DFT results

Compound  Space group  Case  Theory  Remark  Result  measured
In2NAs  Pmn21  +2.4% biaxial strain in the (001) plane  GGA-PBE  -  first-shell In bond distance (max.) 2.315 Å; ε$_{⊥}$ (normal to the (001) plane) -1.930 %  -
Eu2Mo2Ni15  R-3m  -  PBE+U  -  magnetic moment per atom 0.53 μB per atom  -
InTe  P63/mmc  -  PBE+D3(BJ)  without LO-TO splitting  highest-frequency Γ mode without LO–TO splitting 203 cm-1  -
Hf$_{6}$CoBi$_{2}$  P-62m, hexagonal  -  GGA-PBEsol  -  density of states within about 0.2 eV of the Fermi energy 0.623 states/eV per atom  -
MnPtNi$_{2}$  Pmmm, orthorhombic  +0.5% axial strain in the [001] direction  GGA-PBE  -  density of states within about 0.2 eV of the Fermi energy 1.214 states/eV per atom; Fermi velocity averaged over the Fermi surface 2.301 10⁵ m/s; spin polarization near E$_{F}$ -18.71 %; maximum atom-resolved spin moment 3.508 μB; ΔE vs. the undeformed cell 0.274 meV/atom; uniaxial normal stress (compression negative) 1.062 GPa  -
Cs$_{2}$Ge$_{2}$Cl$_{3}$Br$_{3}$  Cm, monoclinic  -  DFT-LDA  -  volume 29.6 A^3/atom  -
FeNi3B2  Fmm2  +3% uniaxial strain along [010]  r²SCAN  not the ground state  density of states within about 0.2 eV of the Fermi energy 0.535 states/eV per atom; spin polarization near E$_{F}$ -47.85 %; maximum atom-resolved spin moment 2.763 μB  -
willemite-II trisilicon tetranitride  I-43d, cubic  -1% equibiaxial strain in (111)  GGA-PBE  -  volume 9.6 A^3/atom  unstrained Si3N4 (P63/m): volume 10.39 Å³/atom (200 K, diffraction)
θ-tantalum mononitride  P-6m2, hexagonal  -  CHGNet 0.3.0 (machine-learned potential)  -  isotropic shear modulus μ (Hill approximation) 78.47 GPa; VRH Young's modulus 217.7 GPa; single-crystal elastic constant C11 372.9 GPa; single-crystal elastic constant C12 243.5 GPa; single-crystal elastic constant C13 290.9 GPa; single-crystal elastic constant C33 641.1 GPa  TaN (ε, P-62m): Young's modulus 575.65 GPa (293 K)
Ta3NbS10  P4mm  -  GGA-PBE  -  volume 34.4 A^3/atom  -
t-tellurium  -  -  PET-OMat-S+D3(BJ) (machine-learned potential)  -  volume 32.7 A^3/atom  volume 34.00 Å³/atom (diffraction)
Fe$_{4}$SnGe$_{7}$  Amm2, orthorhombic  +2% equibiaxial strain in (100)  GGA-PBEsol  -  first-shell Sn bond distance (max.) 3.225 Å; ε$_{⊥}$ (normal to the (100) plane) -0.939 %  -
lanthanum orthoniobate  Cmmm, orthorhombic  -  GGA-PBE  doubtful: it includes the strain energy of another functional's geometry  heat of formation -2.83 eV atom⁻¹  -
lanthanum yttriate  P-3m1, trigonal  -1.5% equibiaxial strain in (0001)  GGA-PBEsol  doubtful  direction-averaged hole mass m$_{h}$ (harmonic mean) 6.957 m_0  -
CaZrSb$_{2}$  R-3m, rhombohedral  -  DFT-LDA  -  heat of formation -0.88 eV atom⁻¹  -
Ga2Al2GeO8  Cm  -2% uniaxial strain along [001]  GGA-PBEsol  -  first-shell O bond distance (max.) 2.054 Å; mean ε$_{trans}$ 0.698 %  -
CdHgSeTe  P3m1, trigonal  -  LAK  -  calculated VBM–CBM gap 0.00 eV  -
In$_{2}$Al  I4/mmm, tetragonal  -  GGA-PBE  -  volume 24.0 A^3/atom  -
La$_{3}$Sn  Pm-3m, cubic  -  PET-OMAD-S (machine-learned potential)  -  volume 30.2 A^3/atom  volume 33.65 Å³/atom (diffraction)
CaMgGeSe$_{3}$  P-6, hexagonal  -  GGA-PBE  without LO-TO splitting  highest-frequency Γ mode without LO–TO splitting 205 cm-1  -
Sn$_{4}$Ge$_{2}$Se$_{3}$Te$_{3}$  P3m1, trigonal  +2.25% shear, axes [0001] and [11-20]  GGA-PBEsol  -  mean nearest-neighbor separation 2.874 Å; minimum distance from Te to its nearest neighbors 2.841 Å; first-shell Te bond distance (max.) 3.289 Å  -
ZrMoO$_{5}$  I4mm, tetragonal  at p = 8 GPa  DFT-LDA  doubtful  direction-averaged hole mass m$_{h}$ (harmonic mean) 1.523 m_0  -
TiSF2  P4/mmm  on the lattice of HfSF2  AM05  -  bulk modulus K 47 GPa  -
3C-aluminium nitride  -  +2.25% equibiaxial strain in (111)  GGA-PBEsol  -  static relative permittivity 8.9  AlN (F-43m): static permittivity 8.07 (film, from the ellipsometric dielectric function)